Calculated properties

monoclinic PtPdNi2Ge4 (Pm, No. 6) by BLYP => cell volume per atom 17 A^3/atom
3C-silicon carbide(1 1 0) surface, H-terminated 15.4 Å slab by PBEsol => z_max − z_min of the non-H nuclei in the slab 13.87 angstrom, minimum interatomic distance excluding H atoms 1.871 angstrom
rhombohedral indium monotelluride (InTe) (R3m, No. 160), 2D sheet, 3-layer slab by PBE0@PBE => theoretical bandgap energy 1.7 eV; vs lab value: InTe (P63/mmc): band gap = 2.1 eV (film, 1 layer, scanning tunnelling spectroscopy)
orthorhombic Cs2Sn2Cl3Br3 (Amm2, No. 38) by PW91 => cell volume per atom 36 A^3/atom
tetragonal SnGeSeTe(1 1 0) surface (P4mm, No. 99), 5.9 Å thick film by PBE => theoretical minimum direct band gap 0.931 eV
Mo2SeTe3 (P3m1), neutral Te vacancy (site 3 of 3), 24-atom cell by rVV10 (remark: doubtful) => M_tot per cell 0.125 μ_B, largest local magnetic moment (spin contribution) 0.039 μ_B
hexagonal zirconium trichloride (ZrCl3) (P6_3/mcm, No. 193), neutral vacancy on the zirconium sublattice, in the chlorine-rich limit, using a cell of 24 atoms by r²SCAN+D3(BJ) => formation enthalpy -6.9 eV
trigonal LaBiS3 (P3m1, No. 156) by PBE => a 4.584 angstrom, unit cell dimension c 7.293 angstrom, calculated density 5.556 g/cm3, mean nearest-neighbor separation 2.837 angstrom, minimum nearest-neighbour distance 2.757 angstrom
rhombohedral SnSi3CGe3 (R3m, No. 160), neutral vacancy on the germanium sublattice (site 1 of 3), 32-atom cell, μi = μi(pure element) by PET-OMat-S (machine-learned potential) => formation enthalpy 2.7 eV
cubic Ca6HfO8 (Fm-3m, No. 225), neutral vacancy on the calcium sublattice, 30-atom cell, μi = μi(pure element) by MACE-MPA-0 (machine-learned potential) => formation enthalpy 7.5 eV
1T-hafnium diselenide (P-3m1, No. 164), 2D sheet, 2-layer slab by LDA (VWN) => theoretical minimum direct band gap 1.317 eV; vs lab value: bulk HfSe2 (1T, P-3m1): smallest direct gap = 2.02 eV (reflectivity)
wurtzite ZnS (P63mc), Cl substituting for S, 1 in 18 by r2SCAN => energy of substitution 2.2 eV